Calculations on MgLaCu2 (Fm-3m) (biaxial ε_∥ = +1.2%, (111) plane) with optB88-vdW (remark: doubtful) yield an energy relative to the unstrained cell of 0.219 meV/atom.
With SCAN+rVV10, we obtain for yavapaiite-type BaGeP2O8 a formation energy of -2.68 eV per atom.
Calculations on K3RbCl4F4 (Amm2) with PBEsol yield a formation energy of -1.87 eV per atom.
Calculations on NaAgHgGeSSe3 (P1) (biaxial ε_∥ = -1%, (010) plane) with r2SCAN yield a volume of 26.3 Å³ per atom.
With vdW-DF-cx, we obtain for CaSnN2 (I-42d) a calculated smallest direct gap of 1.245 eV. In the lab, CaSnN2 (R-3m) shows a band gap of 2.3 eV (UV-vis diffuse reflectance).
Calculations on B2 ScZn (Pm-3m) with PBEsol yield a density of states within about 0.2 eV of the Fermi level of 0.961 states/eV per atom, a mean Fermi velocity of 3.355 10⁵ m/s, a shear modulus (Hill average) of 47.72 GPa, a Young's modulus (Hill average) of 120.2 GPa, an elastic constant C11 of 117.1 GPa and an elastic constant C12 of 66.53 GPa.
Calculations on RbCaSbBr6 (P312) with HSE06 yield a calculated smallest direct gap of 3.868 eV.
With r2SCAN, we obtain for Y3PdAg2 (P4/mmm) a lowest optical phonon at the zone centre (negative if imaginary) of 57.45 cm⁻¹.
With SevenNet-0 (machine-learned potential), we obtain for Si2SnGe (Cc) a volume of 24.5 Å³ per atom.
With PET-OMAD-S (machine-learned potential), we obtain for BeCdSSe (Pmm2) a formation energy of -0.70 eV per atom.
With PBEsol, we obtain for Zr2LiAu (P4/mmm) a resistivity times mean free path, ρλ (in the basal plane) of 6.998 10⁻¹⁶ Ω m² and a resistivity times mean free path, ρλ (along c) of 9.309 10⁻¹⁶ Ω m².
With r2SCAN, we obtain for TlLiZn3O4 (Cm) (remark: without LO-TO splitting) a highest zone-center phonon frequency of 609 cm⁻¹.
With WC, we obtain for TiFeCoGa (F-43m) a calculated band gap of 0.00 eV.
Calculations on Cs2AuAs (Cmcm) (at 8 GPa) with r2SCAN yield a lattice constant a of 10.32 Å, a lattice constant b of 7.506 Å, a lattice constant c of 5.968 Å, a density of 7.723 g/cm³, a mean distance to the nearest neighbour of 2.946 Å and a shortest distance from As to its first shell of neighbours of 2.471 Å.
Calculations on 1T-HfS2 (P-3m1) (+1.5% uniaxial strain along [11-20]) with r²SCAN+rVV10 yield an energy relative to the unstrained cell of 2.131 meV/atom and a uniaxial stress, positive in tension of 2.124 GPa.
Calculations on CrCu5 (P4/mmm) with MACE-MPA-0 (machine-learned potential) (remark: not the ground state) yield a formation energy of 0.13 eV per atom.